DFT results

monoclinic HfTi₂Se₆ (space group No. 12), (001) in-plane biaxial strain of -0.8% / MACE-MPA-0 (machine-learned potential) / cell volume per atom 24.1 Å³ per atom
Ag2CdGeSeTe3 (space group Cm), Cm order with 50% unlike pairs / r²SCAN / cell volume per atom 30.7 Å³ per atom
trigonal NiTi (space group No. 147), (0001) in-plane biaxial strain of -1% / HSE / cell volume per atom 13.3 Å³ per atom; vs observed: unstrained NiTi (P-3): volume 13.66 Å³/atom (diffraction)
monoclinic RbCo₃O₆ (space group No. 12), (010) in-plane biaxial strain of -2% / r²SCAN / electronic DOS in a window of about ±0.2 eV centered on the Fermi energy 0.428 states/eV per atom / spin polarisation near the Fermi level -99.86 % / largest single-site spin moment (m_max) 0.566 Bohr magnetons
tetragonal Sr₃Zn (space group No. 123), (001) in-plane biaxial strain of +2% / r²SCAN / electronic DOS in a window of about ±0.2 eV centered on the Fermi energy 0.967 states/eV per atom / average electron speed at the Fermi level 3.461 10⁵ m/s / strain energy per atom 2.679 meV/atom / average in-plane stress (tensile positive) 0.546 GPa
rhombohedral ordered Cs₀.₅K₀.₅InF₃ (space group No. 146), (101̄0) in-plane biaxial strain of +1.6% / r²SCAN (remark: doubtful) / conduction-band effective mass 0.88 m_0
monoclinic CrAu₅ (space group No. 12) / LAK / magnetic moment 0.00 μ_B/atom
rhombohedral BaSnO₃ (space group No. 166) / r²SCAN / cell volume per atom 15.4 Å³ per atom; vs observed: BaSnO3 (Pm-3m): volume 13.87 Å³/atom (diffraction)
orthorhombic C₂N₂ (space group No. 61), at 2 GPa / rev-vdW-DF2 / harmonic mean of the directional hole effective masses 2.544 m_0
monoclinic ordered MgYRh₂Sn₀.₅Si₁.₅ (space group No. 12) / r²SCAN / cell volume per atom 17.6 Å³ per atom
rhombohedral ordered Si₀.₂Ge₀.₈ (space group No. 166), at 4.5 GPa / r²SCAN / calculated smallest direct gap 0.747 eV; vs observed: Si0.2Ge0.8 (hexagonal (lonsdaleite, 2H) random alloy, P63/mmc): band gap 0.57 eV (nanostructure, 4 K, photoluminescence)
orthorhombic ordered In₀.₆Ga₀.₄P₀.₄As₀.₆ (space group No. 44) / MS2 (remark: doubtful: it includes the strain energy of another functional's geometry) / E_form -0.26 eV/atom
GeIn2Te4 (space group I-4m2) / r²SCAN / density 6.294 g/cm³ / mean nearest-neighbour distance 2.917 Å / a 6.049 Å / c-axis length 11.72 Å / average distance from the In site to its 6 nearest neighbors 2.997 Å
tetragonal Fe₂NiSi (space group No. 123) / GGA-PBEsol / E_form -0.37 eV/atom
cubic Mo₄CoGaS₈ (space group No. 216) / BEEF-vdW / electronic DOS in a window of about ±0.4 eV centered on the Fermi energy 0.439 states/eV per atom / spin polarisation near the Fermi level -32.73 % / largest single-site spin moment (m_max) 0.784 Bohr magnetons
monoclinic ordered K₀.₅Rb₂.₅AgBr₂ (space group No. 12), -2.25% uniaxial deformation along [100] / r²SCAN / cell volume per atom 42.1 Å³ per atom
tetragonal SrPbHf₂O₆ (space group No. 123) / MS2 / calculated energy band gap 3.39 eV
tetragonal Pt₄Ag₃Sn (space group No. 139), (110) in-plane biaxial strain of -2.4% / GGA-PBEsol / cell volume per atom 15.8 Å³ per atom
orthorhombic Pb₂CSn (space group No. 40) / r²SCAN / distance from Sn to its farthest first-shell neighbor 2.142 Å
monoclinic Ag₂ZnSiSSe₃ (space group No. 8), (001) in-plane biaxial strain of +2.4% / r²SCAN (remark: doubtful) / harmonic mean of the directional hole effective masses 0.530 m_0
tetragonal Sr₂AgAuBi₂ (space group No. 115), -1% uniaxial deformation along [100] / v2-sregTM / electronic DOS in a window of about ±0.2 eV centered on the Fermi energy 0.081 states/eV per atom
As (space group Pm-3m) / HSE / cell volume per atom 19.5 Å³ per atom; vs observed: As (R-3m): volume 21.53 Å³/atom (diffraction)
monoclinic CdMnTe₂ (space group No. 8), (001) in-plane biaxial strain of -2% / SevenNet-0 (machine-learned potential) / strain energy per atom 3.822 meV/atom / average in-plane stress (tensile positive) -0.840 GPa
orthorhombic Ag₈In₂SnPbSb₄ (space group No. 65) / r2SCAN+SOC (remark: doubtful) / electronic DOS in a window of about ±0.4 eV centered on the Fermi energy 0.347 states/eV per atom